Task: estimate the PBE0@PBE result for antifluorite dilithium selenide (111) (3.4 Å thick film).
Answer: calculated bandgap energy 4.6 eV

Q: What does DFT-LDA give for Sb<sub>4</sub>Se<sub>2</sub>STe<sub>3</sub> (space group P1) (remark: doubtful: the gap is so narrow that the bands may be crossed or inverted)?
A: The calculated bandgap energy is 0.1 eV.

As measured, bulk Li2O (Fm-3m) has an optical gap of 6.6 eV (optical absorption).
Task: estimate the GLLB-SC result for antifluorite dilithium oxide (111) (21.4 Å thick film).
Answer: calculated bandgap energy 7.8 eV

Q: What does DFT (PBEsol) give for In<sub>3</sub>P<sub>2</sub>Sb (100) (space group I-4m2) (6.6 Å thick film)?
A: The calculated bandgap energy is 0.2 eV.

Q: What does DFT-LDA give for In<sub>2</sub>Ga<sub>2</sub>P<sub>3</sub>Bi (010) (space group Cm) (4.1 Å thick film)?
A: The calculated bandgap energy is 1.4 eV.

Q: What does HSE06@PBE give for the (100) surface of Zn3S2Se (space group Imm2) (7.6 Å film)?
A: The calculated bandgap energy is 3.6 eV.

Q: What does TASK give for SbAsI<sub>6</sub> (space group R3)?
A: The calculated bandgap energy is 2.4 eV.

Task: estimate the r2SCAN meta-GGA result for HfCe<sub>3</sub>O<sub>8</sub> (space group Pm-3m).
Answer: calculated bandgap energy 2.1 eV